First-principles data

We ran GGA-PBEsol on Ti₃CN₂ (space group Cmmm, orthorhombic) and found that its volume is 10 Å³/atom.
We ran LDA on W₃MoS₄Te₄ (space group Pm, monoclinic) (uniaxial strain ε = +3% along [010]) and found that its volume is 21 Å³/atom.
When SrPd₂As₂ (space group P4/nmm, tetragonal) is calculated with GGA-PBE, the volume is 21 Å³/atom.
We ran GGA-PBEsol on AlIn3SbN3 (space group R3m) and found that its volume is 18 Å³/atom.
When lead metastannate (PbSnO₃) (space group P4mm, tetragonal) is calculated with r²SCAN (remark: doubtful), the volume is 14 Å³/atom. In the lab, PbSnO3 (Fd-3m) shows a volume of 15.39 Å³/atom (diffraction).
When MgZnO₂ (space group R3̄m, rhombohedral) (uniaxial strain ε = -1% along [0001]) is calculated with PBEsol+D3, the volume is 9 Å³/atom.
When CoSbO4 (space group I-4m2) is calculated with SevenNet-l3i5 (machine-learned potential), the volume is 12 Å³/atom.
When Hf₃TiN₄ (space group Pm3̄m, cubic) ((001) biaxial strain, ε = +3%) is calculated with r²SCAN, the volume is 12 Å³/atom.
When KLiTa₂O₆ (space group R32, rhombohedral) is calculated with GGA-PBE, the volume is 12 Å³/atom.
When WO3 (space group P4/nmm) is calculated with GGA-PBE, the volume is 14 Å³/atom. In the lab, it shows a volume of 13.83 Å³/atom (diffraction).
We ran LDA on SrNbSbS₆ (space group P312, trigonal) (uniaxial strain ε = +1.5% along [0001]) and found that its volume is 24 Å³/atom.
We ran LDA on high tridymite (silicon dioxide) (uniaxial strain ε = -1% along [11̄00]) and found that its volume is 17 Å³/atom. As measured, unstrained SiO2 (P63/mmc) has a volume of 15.23 Å³/atom (diffraction).
We ran PBE+U on Mg₂CrMnF₁₀ (space group P2₁/c, monoclinic) and found that its volume is 13 Å³/atom.
When antifluorite dimagnesium plumbide (4 GPa) is calculated with GGA-PBE, the volume is 25 Å³/atom. When Mg2Pb (Fm-3m) at ambient pressure is measured, the volume is 26.38 Å³/atom (293 K, diffraction).
We ran PET-OMAD-S (machine-learned potential) on In₄AsP₃ (space group Pm, monoclinic) and found that its volume is 26 Å³/atom.
We ran PET-OMAD-S (machine-learned potential) on Sn₂GeSi₂ (space group Imm2, orthorhombic) and found that its volume is 26 Å³/atom.
When Co₄Ni₃Cu (space group Pmmm, orthorhombic) (6 GPa) is calculated with GGA-PBE, the volume is 11 Å³/atom.
When Hf₂ZrTiO₈ (space group Cm, monoclinic) is calculated with LDA, the volume is 10 Å³/atom.
We ran GGA-PBEsol on GeSi₃C₄ (space group P3m1, trigonal) (uniaxial strain ε = -1.5% along [0001]) and found that its volume is 11 Å³/atom.
When hafnium zirconate (HfZrO₄) (space group Pc, monoclinic) ((001) biaxial strain, ε = +1.5%) is calculated with PET-OMat-S+D3(BJ) (machine-learned potential), the volume is 12 Å³/atom.
We ran MACE-MPA-0 (machine-learned potential) on HgPbSTe (space group R3m) (remark: doubtful: it relaxed to a cell whose proportions differ from the given one's by over 8%) and found that its volume is 36 Å³/atom.
When Nb4AsP3 (space group Pmm2) is calculated with r²SCAN, the volume is 16 Å³/atom.
We ran GGA-PBEsol on Mo₆PbS₈ (space group R3̄, rhombohedral) ((0001) biaxial strain, ε = +2.4%) and found that its volume is 19 Å³/atom. Experiment gives unstrained Mo6PbS8 (R-3) a volume of 18.63 Å³/atom (diffraction).
We ran GGA-PBE on fluorite-type NbH2 (space group Fm-3m) and found that its volume is 8 Å³/atom. Experimentally, it has a volume of 7.92 Å³/atom (diffraction).